At the LDA level, ZnHg2Cd2Se5 (Imm2, orthorhombic) shows a computed E_gap of 0.00 eV. At the r2SCAN+rVV10 level, VMgO3 (Cmcm, orthorhombic) shows a net magnetization of 0.20 μB/atom. According to MACE-MPA-0+D3(BJ) (machine-learned potential), TaScO4 (P-4m2, tetragonal) has a minimum optical phonon frequency ω_min at the Γ point (imaginary modes negative) of -103.9 1/cm. At the spline MEAM (force field) level, R8 Si (-1% biaxial strain in the (0001) plane) (remark: doubtful: this method may have relaxed the cell to another structure than the given one) shows an average volume per atom of 16.8 Å^3/atom. In experiments on unstrained Si (Fd-3m), the volume is 20.02 Å³/atom (298 K, diffraction). According to vdW-DF2, ε-TiH2 (I4/mmm, tetragonal) (+0.8% biaxial strain in the (001) plane) has a minimum optical phonon frequency ω_min at the Γ point (imaginary modes negative) of 969.0 1/cm. At the GGA-PBE level, VTi2HfS8 (Pmmm, orthorhombic) (-1% biaxial strain in the (100) plane) shows a lattice parameter along the a axis of 3.499 angstrom, a lattice constant b of 8.279 angstrom, a lattice parameter c of 8.321 angstrom, a ρ of 4.008 g/cc, a mean nearest-neighbour (NN) spacing of 2.394 angstrom and a min. Ti–1NN distance of 2.364 angstrom. At the GGA-PBEsol level, SnAl4Cu4Pd (Cm, monoclinic) (+1.5% biaxial strain in the (001) plane) shows a lattice parameter along the a axis of 12.51 angstrom, a lattice constant b of 4.220 angstrom, a lattice parameter c of 6.981 angstrom, a ρ of 6.482 g/cc, a mean nearest-neighbour (NN) spacing of 2.499 angstrom and a min. Al–1NN distance of 2.409 angstrom. At the GGA-PBE level, Fe9SrAs3P2 (P63/mmc, hexagonal) shows a lattice parameter along the a axis of 6.915 angstrom and a lattice parameter c of 10.23 angstrom. At the rev-vdW-DF2 level, Pd3NiTe4 (R3m) shows an electronic density of states near the Fermi level (within about 0.2 eV) of 0.538 states/eV per atom. At the r²SCAN level, Mo5Nb2Ti (Cm, monoclinic) (-2.4% biaxial strain in the (001) plane) shows an electronic density of states near the Fermi level (within about 0.2 eV) of 0.618 states/eV per atom, an energy relative to the unstrained structure of 22.52 meV per atom and an average in-plane stress (σ_xx + σ_yy)/2 (tensile > 0) of -8.898 GPa. At the GGA-PBEsol level, BaPbTi2O6 (Fm-3m) (at 8 GPa) shows a lattice parameter along the a axis of 7.796 angstrom, a ρ of 7.516 g/cc, a mean nearest-neighbour (NN) spacing of 2.111 angstrom, a min. O–1NN distance of 1.949 angstrom, a distance from oxygen to the furthest atom in its first coordination sphere of 1.949 angstrom and a dilatation ΔV/V of -3.869 %. At the PET-MAD-S 1.6+D3(BJ) (machine-learned potential) level, fluorite CaF2 shows an average volume per atom of 13.4 Å^3/atom. In the lab, CaF2 (Fm-3m) shows a volume of 13.58 Å³/atom (diffraction).